DFT results

We ran MACE-MPA-0 (machine-learned potential) on AgCo2Mo in No. 123 and found that its atomic volume is 13.5 Å^3/atom.

When AlTi2C MAX phase is calculated with r²SCAN, the atomic volume is 13.9 Å^3/atom.

When niningerite (MgS) (ε_[110] = +3%, uniaxial) is calculated with SevenNet-0 (machine-learned potential), the atomic volume is 18.1 Å^3/atom. Experiment gives unstrained MgS (Fm-3m) a volume of 17.61 Å³/atom (diffraction).

When K2NaRhF6 in Fm-3m is calculated with PET-OMat-S (machine-learned potential), the atomic volume is 15.3 Å^3/atom. As measured, it has a volume of 14.62 Å³/atom (diffraction).

We ran GGA-PBEsol on GaAs (ε_[110] = -2.4%, uniaxial) and found that its atomic volume is 22.4 Å^3/atom. As measured, unstrained GaAs (F-43m) has a volume of 22.59 Å³/atom (diffraction).

When CuRu in No. 187 is calculated with r²SCAN, the atomic volume is 12.8 Å^3/atom.

We ran RPBE on Al and found that its atomic volume is 16.6 Å^3/atom. As measured, it has a volume of 16.60 Å³/atom (diffraction).

We ran GFN1-xTB (tight binding) on ordered AlSb0.25As0.75 in No. 121 and found that its atomic volume is 22.6 Å^3/atom.